First-principles data

barium aluminum niobium oxide (Ba2AlNbO6) [P4/mmm, tetragonal], neutral O monovacancy (V_O) (next to 2 Nb), 30-atom supercell; PBEsol (remark: doubtful: the moment doesn't fit the electron count, so bands are partly filled on this k-mesh); net magnetic moment of the simulation cell (spin only): 1.251 μB; largest local spin magnetic moment μ_spin: 0.220 μB
CaZn2Sb2 [P-3m1]; LDA; volume per atom: 24 Å3/atom [measured: volume 25.50 Å³/atom (diffraction)]
Hf2CN [P-3m1, trigonal], (10-10) surface plane, 5.5 Å thin film; r2SCAN+SOC (remark: doubtful: it includes the strain energy of another functional's geometry); surface energy σ: 2.6 J m⁻²
silver phosphide (AgP2) [P2_1/c, monoclinic]; PBE+D3; formation energy from the elements: 0.0 eV/atom [measured: formation enthalpy -43.3 kJ/mol, or -0.15 eV/atom (298.15 K)]
Ga2TeSe [P-3m1, trigonal], isolated sheet, 3-layer-thick film; HSE06@PBE (remark: doubtful); ionisation energy: 5.2 eV
hcp Zn [P6_3/mmc, hexagonal], (10-10) surface plane, 9.1 Å thin film; LDA (remark: doubtful: it includes the strain energy of another functional's geometry); surface energy σ: 1.1 J m⁻² [measured: Zn (P63/mmc): mean surface energy 0.83 J/m² (solid-vapor, at the melting point)]
tetragonal perovskite PbTiO3, neutral Ti monovacancy (V_Ti), 30-atom supercell, referenced to the pure elements; PBEsol (remark: doubtful); formation energy: 12.1 eV
rutile-type SiO2; PBEsol; volume per atom: 8 Å3/atom [measured: volume 7.77 Å³/atom (diffraction)]
rock-salt RbF [Fm-3m, cubic], (001) surface plane, 8.6 Å thin film; HSE06@PBE; electron affinity (EA): 0.7 eV
Ta3Nb2VN6 [P3]; PBE; density ρ: 10.63 g/cc; average nearest-neighbor distance: 2.053 Å; lattice parameter along the a axis: 5.185 Å; unit cell dimension c: 5.797 Å; average distance d_avg from V to the 3 nearest atoms: 1.963 Å; average distance d_avg from Nb to the 3 nearest atoms: 2.100 Å
scandium indium nitride (Sc3InN4) [Cmmm, orthorhombic], neutral N monovacancy (V_N) (next to 1 In and 5 Sc), 32-atom supercell; r2SCAN (remark: doubtful); net magnetic moment of the simulation cell (spin only): 0.373 μB; largest local spin magnetic moment μ_spin: 0.037 μB
YNi2B2C [I4/mmm]; MACE-MPA-0 (machine-learned potential); formation energy from the elements: -0.5 eV/atom